Within vdW-DF-C09, tetragonal Rh8Cr(110) surface (I4/mmm) (thickness t = 11.3 Å) is found to have a calculated band gap E_g of 0.00 eV.
monoclinic ordered PdGe0.5Si0.5(100) surface (P21) (thickness t = 14.8 Å) was studied in DFT-HSE06, where its calculated band gap E_g equals 0.00 eV.
monoclinic Mo3S2Se3Te (Cm) was studied in rev-vdW-DF2, where its calculated band gap E_g equals 0.76 eV.
The (100) surface of YNi2Sb2 (P4/nmm) (8.7 Å film) was studied in OFR2, where its calculated band gap E_g equals 0.00 eV.
Within HSE06+D3(BJ), monoclinic Zr4TeSSe6 (Pm) is found to have a calculated band gap E_g of 0.39 eV.
tetragonal In4PtSc5 (P4/mmm) was studied in DFT-HSE06, where its calculated band gap E_g equals 0.00 eV.
Within DFT-HSE06, triclinic RuTi4 (P-1) is found to have a calculated band gap E_g of 0.00 eV.
Within DFT-r2SCAN, rhombohedral LaKS2 (R-3m) is found to have a calculated band gap E_g of 3.02 eV. Measurements on LaKS2 (R-3m) find a band gap of 3.82 eV (doped, band edge in photoluminescence excitation).
Within PBEsol+DMFT, orthorhombic PdNiSe2 (Pnnm) is found to have a calculated band gap E_g of 0.00 eV.
Within N12-SX, monoclinic Ba2SbSnP(100) surface (P21/m) (thickness t = 7.4 Å) is found to have a calculated band gap E_g of 0.77 eV.
The (11-20) surface of MgPbF6 (R-3) (5.3 Å film) was studied in DFT-PBEsol, where its calculated band gap E_g equals 2.50 eV.
Within HISS, monoclinic Al2GaInN4 (C2/m) is found to have a calculated band gap E_g of 4.06 eV.
Within DFT-HSE06, tetragonal Cu3Au4(100) surface (I4/mmm) (thickness t = 5.8 Å) is found to have a calculated band gap E_g of 0.00 eV.
Within DFT-HSE06, tetragonal Nb5Ta4Hf(101) surface (P4/mmm) (thickness t = 9.7 Å) is found to have a calculated band gap E_g of 0.00 eV.
Within DD-RSH-CAM, triclinic GaAl3Mg2S4Se4 (P1) is found to have a calculated band gap E_g of 4.50 eV.
monoclinic Ni5Ta (C2/m) was studied in DFT-HSE06, where its calculated band gap E_g equals 0.00 eV.
Within DFT-r2SCAN, the (11-20) surface of BaHfP2 (R-3m) (5.8 Å film) is found to have a calculated band gap E_g of 0.00 eV.
Within DFT-PBEsol, orthorhombic ordered Cs0.5K0.5S (Imm2) is found to have a calculated band gap E_g of 1.76 eV.
Within HISS, a two-dimensional (2D) nanosheet of monoclinic Ga3SeS2 (Cm) (1 ML) is found to have a calculated band gap E_g of 3.67 eV.
Within DD-RSH-CAM, Cs2CdSbH (P21/m) is found to have a calculated band gap E_g of 2.27 eV.
monoclinic Cu5Ni6Ta(001) surface (P2/m) (thickness t = 12.2 Å) was studied in DFT-HSE06, where its calculated band gap E_g equals 0.00 eV.
tetragonal ScTe4(100) surface (P4/mcc) (thickness t = 12.6 Å) was studied in DFT-HSE06, where its calculated band gap E_g equals 0.90 eV.
Within DFT (LDA), orthorhombic HfMgN2 (Fdd2) is found to have a calculated band gap E_g of 2.43 eV.
tetragonal Sc5SiS4(110) surface (I4/m) (thickness t = 11.6 Å) was studied in DFT (LDA), where its calculated band gap E_g equals 0.00 eV.
Within DFT-r2SCAN, a slab cut parallel to the (110) plane of MoNb (t ≈ 9 Å, outermost Nb atoms replaced with Ta) is found to have a calculated band gap E_g of 0.00 eV.
orthorhombic CsO(110) surface (Cmce) (thickness t = 8.0 Å) was studied in HSE12s, where its calculated band gap E_g equals 1.99 eV.
Within r²SCAN+D3(BJ), monoclinic MoTaN(010) surface (Cm) (thickness t = 7.3 Å) is found to have a calculated band gap E_g of 0.00 eV.
tetragonal ZnCo2Si(110) surface (P4/mmm) (thickness t = 3.8 Å) was studied in DFT-HSE06, where its calculated band gap E_g equals 0.00 eV.
Within r²SCAN+D3(BJ)-ATM, orthorhombic SnZnSc(100) surface (Pnma) (thickness t = 13.3 Å) is found to have a calculated band gap E_g of 0.00 eV.
Within HSE12s, tetragonal PtIrW2(110) surface (P4/mmm) (thickness t = 9.6 Å) is found to have a calculated band gap E_g of 0.00 eV.
orthorhombic Ni5GeAs2 (Immm) was studied in HISS, where its calculated band gap E_g equals 0.00 eV.
Within DFT-r2SCAN, monoclinic In3Ag2(100) surface (C2/m) (thickness t = 13.5 Å) is found to have a calculated band gap E_g of 0.00 eV.